DFT results

Task: estimate the r2SCAN result for V7Ir (I4/mmm).
Answer: DOS near E<sub>F</sub> (about ±0.2 eV) 0.882 states/eV per atom

Task: estimate the PBEsol result for HfIrSn (P-62m).
Answer: DOS near E<sub>F</sub> (about ±0.2 eV) 0.190 states/eV per atom

Q: What does PBEsol give for Na3PuO4 (Fmmm) (+1.2% biaxial strain in the (001) plane)?
A: The cell volume per atom is 13.3 Å³ per atom.
As measured, unstrained Na3PuO4 (Fmmm) has a volume of 13.32 Å³/atom (298 K, diffraction).

Task: estimate the PBEsol result for Mg3Al2Se6 (R3).
Answer: wavenumber of the lowest-lying optical phonon at the Brillouin zone centre (negative if imaginary) 52.23 cm⁻¹, one-third of the trace of the high-frequency dielectric tensor 5.256, isotropically averaged refractive index n(λ → ∞) 2.292 and Δn (n<sub>e</sub> − n<sub>o</sub>) 0.023

Task: estimate the MACE-MPA-0 (machine-learned potential) result for In<sub>2</sub>Hf<sub>2</sub>O<sub>7</sub> (C2/m).
Answer: cell volume per atom 15.6 Å³ per atom

Q: What does r2SCAN give for In<sub>5</sub>Ga<sub>2</sub>PSb<sub>6</sub> (R3m)?
A: The E<sub>form</sub> is -0.23 eV/atom.

Task: estimate the WC result for Sr2MgTe3 (P-3m1) (P3m1 order with 17% unlike pairs).
Answer: calculated E<sub>g</sub> 1.24 eV

Q: What does r2SCAN give for Hf3Ta2WN6 (P3m1) (+3% uniaxial strain along [11-20], other dimensions held)?
A: The DOS near E<sub>F</sub> (about ±0.4 eV) is 0.327 states/eV per atom, the strain energy is 16.11 meV per atom and the uniaxial tensile stress (negative in compression) is 15.83 GPa.

Q: What does PET-OMAD-S+D3(BJ) (machine-learned potential) give for C12H24P2Te2 (P-1) (remark: doubtful: the cells may differ in a second way, such as a distortion that only some of them made, so their differences needn't come from the stated change)?
A: The cell volume per atom is 9.4 Å³ per atom.

Task: estimate the PET-OMat-S (machine-learned potential) result for VCo<sub>3</sub>Ni<sub>2</sub> (C2/m).
Answer: E<sub>form</sub> -0.08 eV/atom

Q: What does optB88-vdW give for Mg<sub>2</sub>AuCu<sub>3</sub> (R-3m)?
A: The DOS near E<sub>F</sub> (about ±0.2 eV) is 0.410 states/eV per atom.

Q: What does PET-MAD-S 1.6 (machine-learned potential) give for La<sub>6</sub>CuAgAl<sub>6</sub>Si<sub>4</sub> (P-62m)?
A: The cell volume per atom is 22.6 Å³ per atom.

Task: estimate the SG4 result for molybdenum diphosphide (Cmc2<sub>1</sub>) ((001) plane strained biaxially by -0.8%).
Answer: cell volume per atom 14.1 Å³ per atom

Q: What does r2SCAN give for Cd<sub>2</sub>As<sub>3</sub>I (C2/c) ((010) plane strained biaxially by -1%)?
A: The electron band mass is 0.27 m_e.

Q: What does SevenNet-l3i5 (machine-learned potential) give for Pb<sub>3</sub>Mg<sub>3</sub>S<sub>2</sub>Se<sub>4</sub> (P-3m1)?
A: The wavenumber of the lowest-lying optical phonon at the Brillouin zone centre (negative if imaginary) is 29.64 cm⁻¹.

Q: What does MEAM (force field) give for FeCo4Ni2 (R3m) (remark: doubtful: the cell isn't fully relaxed)?
A: The bulk modulus B<sub>0</sub> is 219 GPa.

Task: estimate the PBEsol result for In2Ga3As5 (Imm2) (+3% biaxial strain in the (001) plane).
Answer: strain energy 11.82 meV per atom and average in-plane stress (σ<sub>xx</sub> + σ<sub>yy</sub>)/2 (tensile > 0) 2.522 GPa

Q: What does PBEsol give for LaY<sub>2</sub>Co<sub>4</sub>Ga<sub>2</sub> (C2/m) (+0.75% uniaxial deformation along [001])?
A: The DOS near E<sub>F</sub> (about ±0.2 eV) is 0.912 states/eV per atom, the spin polarization near the Fermi level is -9.69 %, the max. atomic spin moment m<sub>s</sub> is 0.470 Bohr magnetons, the strain energy is 0.209 meV per atom and the uniaxial tensile stress (negative in compression) is 0.540 GPa.

Task: estimate the HSE06+D3(BJ) result for C5H4Br2OS2 (C2/c).
Answer: calculated E<sub>g</sub> 3.67 eV

Q: What does PET-OMat-S (machine-learned potential) give for Fe<sub>5</sub>Al<sub>3</sub> (Cmmm) (+1.5% uniaxial deformation along [001])?
A: The cell volume per atom is 11.7 Å³ per atom.

Task: estimate the WC result for PbZnOTe (P63mc) (remark: doubtful: it includes the strain energy of another functional's geometry).
Answer: E<sub>form</sub> -0.74 eV/atom

Task: estimate the r2SCAN result for FeCo<sub>4</sub>Ni<sub>8</sub> (C2/m).
Answer: E<sub>form</sub> -0.03 eV/atom

Task: estimate the rev-vdW-DF2 result for Hf<sub>2</sub>ZrS<sub>4</sub>Se<sub>2</sub> (P-3m1).
Answer: E<sub>form</sub> -1.60 eV/atom

Task: estimate the r2SCAN result for ZnPbTi<sub>4</sub>N<sub>2</sub> (P-6m2) ((0001) biaxial strain, ε<sub>∥</sub> = +1.6%, ε<sub>⊥</sub> = 0).
Answer: calculated E<sub>g</sub> 0.00 eV